- intermetallic V2Ru3 [I4/mmm, no. 139]: DFT (LDA) average DOS within approximately ±0.2 eV of the Fermi level 0.893 states/eV per atom
- epsilon-InSe [P-6m2], +1.5% uniaxial strain along [11-20], other dimensions held: rVV10 strain energy per atom 1.258 meV per atom, σ_uniaxial (tensile > 0) 0.864 GPa
- InAgAs2 [P2/m]: hybrid DFT (HSE06) (remark: doubtful: it relaxed to a cell whose proportions differ from the given one's by over 8%) average DOS within approximately ±0.2 eV of the Fermi level 0.288 states/eV per atom, ⟨vF⟩ 7.986 10⁵ m/s
- BiSb3P4S4 [P1, no. 1]: vdW-DF-cx (remark: doubtful: it includes the strain energy of another functional's geometry) formation energy -0.08 eV per atom
- HfSiC2 [Pmc21], -2.4% biaxial strain in the (001) plane: DFT-PBEsol lowest optical-branch frequency at the BZ center (negative for an imaginary mode) 66.84 cm⁻¹
- Sr2N2F [C2/c]: DFT (r2SCAN) ⟨dNN⟩ (Sr site, 8-fold coordination) 2.719 angstrom
- Fr2KAsH2F4 [I4/mmm, no. 139]: PET-MAD-S 1.6 (machine-learned potential) lowest optical-branch frequency at the BZ center (negative for an imaginary mode) -496.9 cm⁻¹
- silver cadmium iodide (AgCdI3) [C2/m, no. 12]: PET-OMAD-S (machine-learned potential) Debye temperature from elastic constants 99.40 K
- zinc indium nitride (Zn6In2N) [Fm-3m, no. 225]: PET-OMat-S (machine-learned potential) formation energy 0.19 eV per atom
- Ge5Si [Imm2]: GFN1-xTB (tight binding) volume per atom 23.9 A^3/atom
- RuSn [Pm-3m]: DFT (r2SCAN) volume per atom 16.6 A^3/atom
- yttrium sesquitelluride [Fddd, no. 70]: GLLB-SC calculated minimum direct band gap 1.611 eV
- lithium indium sulfide [R-3m, no. 166]: DFT-PBEsol (remark: doubtful) reciprocal of the direction-averaged inverse hole effective mass 0.690 m0
- Hf4CF3 [Pm-3m, no. 221], in the Hf4CN3 lattice: MS0 average DOS within approximately ±0.2 eV of the Fermi level 0.407 states/eV per atom
- CsC2O2 [C2/m, no. 12], under uniaxial strain of -1.2% in the [010] direction: N12-SX calculated energy band gap 4.28 eV
- cubic cadmium(II) sulfide [F-43m, no. 216], ε_biax = +3% in the (111) plane: hybrid DFT (HSE06) calculated minimum direct band gap 1.832 eV [measured: unstrained CdS (sphalerite, F-43m): band gap = 2.42 eV (298 K)]
- intermetallic LaAuCu4 [F-43m, no. 216]: DFT-PBEsol direction-averaged Drude plasma frequency 3.646 eV, (ρλ)_avg over directions 18.13 10⁻¹⁶ Ω m², Poisson's ratio (Hill) 0.363, speed of sound (longitudinal, polycrystalline) 4.032 km/s, transverse elastic wave velocity in the polycrystal 1.871 km/s, Debye temperature from elastic constants 252.2 K
- ordered BaSe0.25Te0.75 [Pmmm, no. 47], under 6 GPa: PET-MAD-S 1.6 (machine-learned potential) volume per atom 36.4 A^3/atom
- intermetallic TaOs3 [Pm-3m, no. 221]: DFT (r2SCAN) density 20.95 g/cc, average nearest-neighbour interatomic distance 2.762 angstrom, a 3.906 angstrom, ⟨dNN⟩ (Os site, 12-fold coordination) 2.762 angstrom
- intermetallic Pd2CdZn6 [P-62m, no. 189]: r2SCAN+SOC formation energy -0.19 eV per atom
- SnSSe [P-3m1, no. 164]: DFT (LDA) volume per atom 23.0 A^3/atom
- Ga2AlN3 [Imm2], +2% biaxial strain in the (001) plane, other dimensions held: M06 calculated energy band gap 4.11 eV [measured: Ga2AlN3 (alloy, P63mc): band gap = 4.09 eV (film, photoluminescence peak)]
- intermetallic LiZn2GaPb [I-4m2, no. 119], in the LiZn2GaAl lattice: r2SCAN+SOC average DOS within approximately ±0.2 eV of the Fermi level 0.173 states/eV per atom
- intermetallic AgCu4Sn [F-43m, no. 216]: WC average DOS within approximately ±0.2 eV of the Fermi level 0.393 states/eV per atom
- Cs3TaS2Se2 [Fmm2, no. 42]: MACE-MPA-0 (machine-learned potential) (remark: without LO-TO splitting) ω_max(Γ) 405 cm⁻¹
- molybdenum monophosphide [P-6m2, no. 187], applied [11-20]–[1-100] shear of +2.25%: MACE-MPA-0 (machine-learned potential) lowest optical-branch frequency at the BZ center (negative for an imaginary mode) 197.8 cm⁻¹
- YScGa [P4/nmm]: mBEEF average DOS within approximately ±0.2 eV of the Fermi level 1.066 states/eV per atom
- dicobalt boride [I4/mcm, no. 140], under 8 GPa: DFT (r2SCAN) net magnetization 0.87 μ_B/atom [measured: Co2B (I4/mcm) at ambient pressure: saturation moment per atom = 0.507 μB (printed per 3d atom)]
- 10H-carborundum [P3m1, no. 156], under uniaxial strain of +0.5% in the [0001] direction: DFT-PBEsol calculated minimum direct band gap 3.007 eV [measured: unstrained SiC (3C, F-43m): smallest direct gap = 6.0 eV (298 K)]
- NbTiGe [I4/mmm]: SOGGA11 volume per atom 17.0 A^3/atom
- titanium iridium antimonide (TiIrSb) [F-43m, no. 216], in the TiIrBi lattice: DFT (LDA) calculated energy band gap 0.76 eV [measured: unstrained TiIrSb (F-43m): optical gap = 2.4 eV (diffuse reflectance)]
- chalcopyrite NaPN2: DFT-PBEsol formation energy -0.75 eV per atom